{"formula": "rhombohedral Bi₂Te₃", "sg": "No. 166", "xc": "r²SCAN+rVV10", "elastic constant C33 [GPa]": 32.2, "elastic constant C44 [GPa]": 19.5, "elastic constant C66 [GPa]": 25.6, "measured": "C33 = 52 GPa (Brillouin scattering near the c axis), C44 = 27.38 GPa (single crystal, 300 K, sound velocity), C66 = 23.35 GPa (single crystal, 300 K, sound velocity)"}
{"formula": "B4 ZnO", "xc": "r²SCAN+D4", "elastic constant C33 [GPa]": 222, "elastic constant C44 [GPa]": 37.4, "elastic constant C66 [GPa]": 39.7, "measured": "C33 = 209.5 GPa (hexagonal), C44 = 42.47 GPa (hexagonal, single crystal, 298 K), C66 = 40 GPa (single crystal, Brillouin scattering)"}
{"formula": "baryte (BaSO₄)", "xc": "r²SCAN+D3", "elastic constant C33 [GPa]": 116, "elastic constant C44 [GPa]": 7.9, "elastic constant C66 [GPa]": 27.7}
{"formula": "delta-MoN", "sg": "P63mc", "xc": "RPBE", "elastic constant C33 [GPa]": 693, "elastic constant C44 [GPa]": 236, "elastic constant C66 [GPa]": 168}